Simulation summary

monoclinic Al2In4NP5 [No. 6]; WC (remark: doubtful: it includes the strain energy of another functional's geometry); ΔE_f: -0.24 eV per atom
SnGe5Se5Te [P3m1]; optB88-vdW (remark: doubtful: it includes the strain energy of another functional's geometry); ΔE_f: -0.26 eV per atom
TeAsF [P3m1]; RPA@r²SCAN; ΔE_f: -0.77 eV per atom
monoclinic CdCu2SSe3Sn [No. 8]; PET-OMAD-S (machine-learned potential); ΔE_f: -0.36 eV per atom
cubic Cu3SbSe4 [No. 215]; PET-OMat-S (machine-learned potential); ΔE_f: -0.19 eV per atom; vs measured: Cu3SbSe4 (I-42m): formation enthalpy = -178 kJ/mol (at 298 K, by electromotive force measurements)
AgRhPdZn [F-43m]; r²SCAN; ΔE_f: -0.11 eV per atom
InSbF6 [C2/m]; SevenNet-l3i5+D3(BJ) (machine-learned potential); ΔE_f: -2.44 eV per atom
rhombohedral Ba2CuZn [No. 160]; optPBE-vdW; ΔE_f: -0.19 eV per atom
cubic AlNbO6Pb2 [No. 225]; r²SCAN; ΔE_f: -2.36 eV per atom
cubic AgCu4Y [No. 216]; MS2; ΔE_f: -0.23 eV per atom
hexagonal ordered Ba0.5Ca0.5S [No. 194]; GGA-PBEsol; ΔE_f: -2.14 eV per atom
tetragonal Ag2BGaSe4 [No. 82]; GGA-PBEsol; ΔE_f: -0.24 eV per atom
monoclinic AsBi2S2 [No. 12]; DFT-LDA; ΔE_f: -0.25 eV per atom
Ta3NbTe8 [R-3m]; r²SCAN+D3(BJ); ΔE_f: -0.41 eV per atom
tetragonal Au2I6Ra [No. 139]; PET-MAD-S 1.6 (machine-learned potential); ΔE_f: -0.85 eV per atom
Nb2HfC3 [Immm]; GGA-PBEsol; ΔE_f: -0.77 eV per atom
orthorhombic CsSe3YZn [No. 63]; GGA-PBEsol; ΔE_f: -1.43 eV per atom
trigonal BaLi2S2 [No. 164]; RPA@r²SCAN; ΔE_f: -1.91 eV per atom
monoclinic ordered In0.75Ga0.25Se0.75S0.25 [No. 8]; r²SCAN+D3(BJ); ΔE_f: -0.68 eV per atom
orthorhombic AlAsGa2P2 [No. 44]; DFT-LDA (remark: doubtful: it includes the strain energy of another functional's geometry); ΔE_f: -0.42 eV per atom
orthorhombic CS2Sc4 [No. 65]; r²SCAN; ΔE_f: -1.53 eV per atom
tetragonal AgCo7 [No. 123]; r²SCAN+rVV10; ΔE_f: 0.11 eV per atom
hexagonal GaZn5 [No. 187]; HSE (remark: doubtful: it includes the strain energy of another functional's geometry); ΔE_f: 0.04 eV per atom
orthorhombic Co5Mo2Pt [No. 38]; SevenNet-0 (machine-learned potential); ΔE_f: -0.16 eV per atom
monoclinic I4InY [No. 12]; r²SCAN+rVV10; ΔE_f: -1.48 eV per atom
hexagonal Al2CuRh [No. 186]; GGA-PBEsol; ΔE_f: -0.55 eV per atom
TaZrCN [Pmm2]; GGA-PBEsol; ΔE_f: -1.17 eV per atom
tetragonal FGaMoO4 [No. 129]; SOGGA; ΔE_f: -2.04 eV per atom
cubic La3Sn [No. 221]; GGA-PBEsol; ΔE_f: -0.53 eV per atom
orthorhombic MoTaV2W2 [No. 38]; r²SCAN+SOC; ΔE_f: -0.07 eV per atom
inverse spinel Mg2O4Sn [No. 74]; HSE (remark: doubtful: it includes the strain energy of another functional's geometry); ΔE_f: -2.38 eV per atom
vacancy-ordered double perovskite Cl6Rb2W; MACE-MPA-0 (machine-learned potential); ΔE_f: -1.52 eV per atom; vs measured: formation enthalpy = -1429 kJ/mol (single crystal, 298 K)